First-principles data

compound, symmetry, case, observed, method, remark, result
Mg5Hg2S6Se, Imm2, -, -, PET-OMat-S (machine-learned potential), -, cell volume per atom 24.7 Å³/atom
NiPdAu2In8, I4/mmm, -, -, r²SCAN, -, cell volume per atom 22.1 Å³/atom
Ca4Zn, I4/mmm, -, -, r²SCAN, -, bulk modulus B_0 22 GPa
In4Bi3P, P-43m, -, -, r²SCAN, -, bulk modulus B_0 41 GPa
In4GaP5, R3m, -, "Ga0.2In0.8P (alloy, F-43m): band gap 1.54 eV (single crystal, 300 K, direct, absorption)", GW (G0W0@r2SCAN), -, calculated band-gap energy 1.35 eV
PdAuZn, Cm, -1.5% biaxial strain in the (001) plane, -, r²SCAN, -, cell parameter a 8.438 angstrom; lattice constant b 3.891 angstrom; lattice parameter c 5.659 angstrom; mass per unit volume 13.51 g/cm^3; ⟨d_NN⟩ 2.645 angstrom; minimum first-shell coordination distance d_min of Zn 2.599 angstrom
FeAu2Rh, I-4m2, at 4 GPa, -, SevenNet-l3i5 (machine-learned potential), -, lowest zone-center optical phonon frequency (negative if imaginary) 72.32 cm^-1
In3Al2N5, I-4m2, -, -, PET-OMAD-S (machine-learned potential), -, Voigt–Reuss–Hill shear modulus 67.30 GPa; Hill-averaged Young's modulus 176.5 GPa; elastic stiffness c11 269.1 GPa; elastic stiffness c12 70.66 GPa; elastic stiffness c13 130.4 GPa; elastic stiffness c33 201.5 GPa
Ga2Al2N3P, P3m1, +1.6% uniaxial strain along [1-100], -, GGA-PBEsol, -, cell parameter a 3.325 angstrom; lattice parameter c 10.91 angstrom; mass per unit volume 4.279 g/cm^3; ⟨d_NN⟩ 1.982 angstrom; minimum first-shell coordination distance d_min of P 2.209 angstrom; longest P–neighbour distance in the first coordination sphere 2.377 angstrom
RbCdBiI6, P312, at 6 GPa, -, r²SCAN, -, cell parameter a 7.497 angstrom; lattice parameter c 6.852 angstrom; mass per unit volume 5.816 g/cm^3; ⟨d_NN⟩ 2.946 angstrom; minimum first-shell coordination distance d_min of Cd 2.896 angstrom; longest Cd–neighbour distance in the first coordination sphere 2.896 angstrom
TiBiTe2, P-6m2, -, -, HSE, -, ΔE_f -0.51 eV atom⁻¹
Pt3Ni2Cu, P4/mmm, -, -, MS0, -, calculated band-gap energy 0.00 eV
HfSn2PtS8, C2/m, +3% biaxial strain in the (100) plane, -, HSE, -, lowest zone-center optical phonon frequency (negative if imaginary) 21.45 cm^-1
cubic tin monophosphide, -, -, -, GGA-PBEsol, -, cell volume per atom 21.0 Å³/atom
LuY4, I4/m, -, -, r²SCAN, -, mass per unit volume 5.448 g/cm^3; ⟨d_NN⟩ 3.554 angstrom; cell parameter a 8.001 angstrom; lattice parameter c 5.052 angstrom; average distance from the Lu site to its 12 nearest neighbors 3.572 angstrom
Cu2Al, Cmmm, -, -, r²SCAN, without LO-TO splitting, highest Γ-point phonon frequency 331 cm^-1
δ-AuSn, P63/mmc, -1.2% biaxial strain in the (0001) plane, -, vdW-DF, -, lowest zone-center optical phonon frequency (negative if imaginary) 51.34 cm^-1
SrAlGaPo4, I222, -, -, r²SCAN, without LO-TO splitting, highest Γ-point phonon frequency 289 cm^-1
CuBiW2O8, P1, -, "a = 6.074, b = 6.083, c = 5.006 Å (crystal structure determination, on the paper's own axes)", GGA-PBEsol, -, cell parameter a 5.009 angstrom; lattice constant b 6.022 angstrom; lattice parameter c 6.166 angstrom; mass per unit volume 8.017 g/cm^3; ⟨d_NN⟩ 1.871 angstrom
Cu2MgCl4, P-42m, -, -, LDA, -, ΔE_f -1.16 eV atom⁻¹
CdHgC4N4Se3S, P1, -, -, GGA-PBEsol, -, S-wave velocity of the polycrystalline material 0.862 km/s; elastic Debye temperature θ_D 100.6 K
Ti3O, Cmcm, -, Ti3O (P-31c): volume 13.72 Å³/atom (diffraction), MACE-MPA-0 (machine-learned potential), -, cell volume per atom 14.5 Å³/atom
Rb3BAs2, C2/c, at 4.5 GPa, -, r²SCAN, -, calculated band-gap energy 2.00 eV
La4NiPt3Zn2, Cm, -, -, r²SCAN, -, v_L (polycrystal) 3.548 km/s; S-wave velocity of the polycrystalline material 1.595 km/s; elastic Debye temperature θ_D 190.4 K